HSE06 run on sulvanite-type Cu3TaS4 finished: calculated least direct gap = 3.44 eV, calculated band gap with spin-orbit coupling = 2.89 eV [lab value: band gap 2.83 eV (powder, optical spectroscopy)]
HSE06 run on Ruddlesden–Popper Sr3Ti2O7 finished: calculated least direct gap = 3.73 eV, calculated band gap with spin-orbit coupling = 3.44 eV [lab value: band gap 3.2 eV (layered perovskite)]
HSE06 run on CsZr2(AsO4)3 in R-3c finished: calculated least direct gap = 6.65 eV, density = 4.09 g/cm³, energy above competing phases = -42 meV/atom
HSE06 run on CuSbS3 in R-3 finished: calculated least direct gap = 0.93 eV
HSE06 run on HfGe2O6 in C2/c finished: calculated least direct gap = 5.96 eV
vdW-DF-cx run on Bi2OS2 in P4/nmm finished: calculated least direct gap = 0.87 eV [lab value: band gap 0.99 eV (tetragonal layered, CeOBiS2 type, powder, diffuse reflectance)]
PBE0 run on Ag2ZrF7 in C2/c finished: calculated least direct gap = 1.43 eV, calculated band gap with spin-orbit coupling = 1.42 eV, density = 4.96 g/cm³, energy above competing phases = 50 meV/atom
HSE06 run on calcium ferrite-type MgAl2O4 in Pnma finished: calculated least direct gap = 7.14 eV
HSE06 run on Pb3(BO3)2 in P-1 finished: calculated least direct gap = 3.30 eV, calculated band gap with spin-orbit coupling = 3.14 eV, density = 7.01 g/cm³, energy above competing phases = 41 meV/atom
HSE06 run on La4Ga6O15 in Ima2 finished: calculated least direct gap = 4.73 eV, calculated band gap with spin-orbit coupling = 4.72 eV
HSE06 run on Ga3AsTeSe2 in Cm finished: calculated least direct gap = 0.82 eV
HSE06 run on Cd4OS3 in Pmn21 finished: calculated least direct gap = 1.77 eV